Calculated properties

PBE gives the point defect P_C (next to 6 Nb) in TiNb3Al2C2 (P3m1) (site fraction 1/8) a density of electronic states g(E) within roughly 0.4 eV on either side of the Fermi level of 0.410 states/eV per atom. SevenNet-l3i5 (machine-learned potential) predicts that the point defect V_Y^0 (site 1 of 2) in Y2TaNbO8 (C2) (24-atom supercell, referenced to the pure elements) has a defect formation enthalpy ΔHf of 13.91 eV. r2SCAN+D3(BJ) gives a BSb(110) slab (F-43m) (7.4-Å-thick slab) a γ_surf of 1.50 J m-2. Experimentally, ZrSiO4 (I41/amd) has a volume of 10.94 Å³/atom (diffraction). MACE-MPA-0+D3(BJ) (machine-learned potential) predicts that ZrSiO4 (P2) has a V/N of 16.7 Å^3/atom. PBE gives the (100) surface of Fe3Co2Ni (Cmmm) (3.9 Å film) an electron work function of 4.72 eV. PBEsol gives a neutral Ga-on-Sc antisite (site 1 of 2) in Y3Sc2GaN6 (P3m1) (36-atom cell, from the pure elements) a defect formation enthalpy ΔHf of 4.30 eV. PBEsol gives a neutral As vacancy (site 3 of 5) in Ga6PAs5 (P3m1) (36-atom cell, from the pure elements) a defect formation enthalpy ΔHf of 3.01 eV. PBE predicts that an ilmenite CdSnO3(0001) slab (R-3) (20.0-Å-thick slab) has a conduction band minimum below the vacuum level of 4.94 eV. r2SCAN+D3(BJ) gives I-Cu2WS4 a V/N of 20.9 Å^3/atom. As measured, PbCrO4 (P21/c) has a band gap of 2.3 eV (monazite, monoclinic P21/n, optical absorption). PBEsol predicts that PbCrO4 (P21/c) has a theoretical smallest direct gap of 1.740 eV. r2SCAN gives MnFeCo3Ni3 (P4mm) a density of electronic states g(E) within roughly 0.4 eV on either side of the Fermi level of 0.741 states/eV per atom, a spin polarisation near the Fermi level of -58.41 % and a highest spin magnetic moment among all atomic sites of 3.508 Bohr magnetons. r2SCAN gives Pd substituting for Ni in PtNiSi2 (Pmc21) (1 in 8) (remark: doubtful: it includes the strain energy of another functional's geometry) a substitutional energy of 0.09 eV. In the lab, TiSi (Pnma) shows a formation enthalpy of -143 kJ/mol, or -0.741 eV/atom (mass spectrometry). PBEsol gives TiSi (Cmmm) a ΔEf of -0.62 eV/atom. LDA gives a ScMnAu4(010) slab (C2/m) (3.6-Å-thick slab) a density of electronic states g(E) within roughly 0.2 eV on either side of the Fermi level of 0.523 states/eV per atom, a spin polarisation near the Fermi level of -32.99 % and a highest spin magnetic moment among all atomic sites of 4.053 Bohr magnetons. PET-OMat-S (machine-learned potential) gives the (10-10) surface of V3CN2 (P-3m1) (10.1 Å film) a γ_surf of 2.07 J m-2. RPBE gives In substituting for Cu in CuZnSe2 (R3m) (1 in 7) (remark: doubtful: it includes the strain energy of another functional's geometry) a substitutional energy of -1.57 eV.